Within HISS+SOC, La₃Bi₆SbAs₂ (C2/m) ((010)-plane biaxial strain: -1%) is found to have a density of states within about 0.4 eV of the Fermi level of 0.492 states/eV per atom.
PdRuF6 (R-3) (+1% biaxial strain in the (0001) plane) was studied in DFT-r2SCAN (remark: doubtful: two programs disagree under PBEsol), where its magnetic moment equals 0.00 μB/atom.
GaAlS3 (R32) was studied in DFT (LDA), where its formation energy equals -0.95 eV/atom.
Within r2SCAN+SOC, TiPdAl (P6₃/mmc) (+2% (0001) biaxial strain, out-of-plane dimension fixed) is found to have a density of states within about 0.2 eV of the Fermi level of 0.700 states/eV per atom, an energy relative to the unstrained cell of 13.53 meV/atom and a mean in-plane stress, positive in tension of 6.791 GPa.
Nb₅Cr (Cmmm) was studied in PET-OMat-S (machine-learned potential), where its bulk modulus equals 179 GPa.
RuNiSn₄ (R3̄m) was studied in DFT-PBEsol, where its lowest optical phonon at the zone centre (negative if imaginary) equals 69.24 cm⁻¹.
Within DFT-r2SCAN, Sr₂AuN (R3m) is found to have a hole mass (harmonic mean over directions) of 2.956 m_e.
Within DFT-HSE06, AcLaTl2Se3S (Pm) is found to have a mean distance from Se to its 6 nearest neighbours of 3.215 Å and a mean distance from S to its 6 nearest neighbours of 3.232 Å.
Within PET-MAD-S 1.6 (machine-learned potential), PbCdSe2 (R-3m) is found to have a volume of 26.1 Å³/atom.
Ru₂CuAl₃ (P4/mmm) was studied in DFT-PBEsol, where its resistivity at 300 K equals 8.5 μΩ cm.
Sc₄Te₃ (R3̄m) (lattice fixed to that of Sc₄Se₃) was studied in DFT-HSE06, where its density of states within about 0.2 eV of the Fermi level equals 0.354 states/eV per atom.
BiIn3Se6 (Pm) was studied in r2SCAN+D3(BJ), where its lowest optical phonon at the zone centre (negative if imaginary) equals 27.97 cm⁻¹.
Within DFT-PBEsol, Ti3TaGe2 (P2/m) is found to have a volume of 15.6 Å³/atom.
BeCdGe₂Bi₄ (I4̄) was studied in PET-OMat-S (machine-learned potential), where its volume equals 32.7 Å³/atom.
Pd₃GeSi₂ (P4/mmm) was studied in DFT-PBEsol, where its lowest optical phonon at the zone centre (negative if imaginary) equals 35.91 cm⁻¹.
Within MACE-MPA-0 (machine-learned potential), InGa₂AlAs₄ (P4̄2m) (remark: without LO-TO splitting) is found to have a highest zone-center phonon of 322 cm-1.
Nb₃In (P4/mmm) was studied in DFT-HSE06, where its theoretical band gap equals 0.00 eV. In the lab, Nb3In (Pm-3n) shows a band gap of 0 eV (a metal, no gap).
Within SevenNet-0+D3(BJ) (machine-learned potential), Ag₄HfTe₃S (Cm) is found to have a formation energy of -0.27 eV/atom.
4H-germanium (P6₃/mmc) (-2.4% axial strain in the [112̄0] direction) was studied in GW (G₀W₀@HSE06), where its theoretical band gap equals 0.71 eV.
Within DFT-r2SCAN, Li2TlGaSe4 (I-4) is found to have an electron effective mass of 0.27 m_e.
Within PET-MAD-S 1.6 (machine-learned potential), BaTa₂As₂O₁₁ (R3̄m) (+2.4% (112̄0) biaxial strain, out-of-plane dimension fixed) is found to have an energy relative to the unstrained cell of 9.705 meV/atom and a mean in-plane stress, positive in tension of 3.897 GPa.
Within DFT-HSE06, Cu₂GeS₃ (copper germanium sulphide) (Cmc2₁) is found to have a theoretical band gap of 1.50 eV. Experimentally, Cu2GeS3 (Cc) has a band gap of 1.59 eV (exciton photoluminescence).
ZrNbAl (I4/mmm) was studied in PET-MAD-S 1.6 (machine-learned potential), where its highest zone-centre vibration of the computed cell equals 313.0 cm⁻¹.
LaRu₂Zn₃ (P6/mmm) was studied in rev-vdW-DF2, where its density of states within about 0.2 eV of the Fermi level equals 0.792 states/eV per atom.
CaLaGa₂Si₂ (P3̄m1) was studied in r2SCAN+SOC, where its density of states within about 0.4 eV of the Fermi level equals 0.348 states/eV per atom.
Within DFT-PBEsol, CoNi2Si6 (P-3m1) is found to have a density of states within about 0.2 eV of the Fermi level of 0.172 states/eV per atom.
Within BLYP+SOC, MnO₂ (manganese(IV) oxide) (Pnnm) (at p = 4.5 GPa) is found to have a largest spin moment on one atom of 2.635 μB and a largest orbital moment on one atom, in size of 0.017 μB. Experimentally, MnO2 (rutile, P42/mnm) at ambient pressure has an ordered moment of 2.34 μB (for Mn, neutron scattering).
Pt₂Te₃S (P3̄m1) was studied in N12 (remark: doubtful: it includes the strain energy of another functional's geometry), where its energy of mixing from PtS2 and PtTe2 in the P-3m1 structure equals 52.95 meV/atom.
Ni4Au (R-3m) (at 6 GPa) was studied in DFT-PBEsol, where its density of states within about 0.2 eV of the Fermi level equals 1.492 states/eV per atom, its spin polarisation near the Fermi level equals -75.51 % and its largest spin moment on one atom equals 0.677 μB.
η-AuSn₄ (Ccce) (+1.6% axial strain in the [001] direction) was studied in r2SCAN+SOC, where its density of states within about 0.2 eV of the Fermi level equals 0.418 states/eV per atom, its energy relative to the unstrained cell equals 1.490 meV/atom and its uniaxial stress, positive in tension equals 1.160 GPa.
Within DFT-PBEsol, SrZrF₆ (strontium hexafluorozirconate) (Fm3̄m) (remark: doubtful) is found to have an electron effective mass of 3.11 m_e.
Within BEEF-vdW, RuPt2 (P-3m1) is found to have a resistivity times mean free path, ρλ (in the basal plane) of 4.638 10⁻¹⁶ Ω m² and a resistivity times mean free path, ρλ (along c) of 6.556 10⁻¹⁶ Ω m².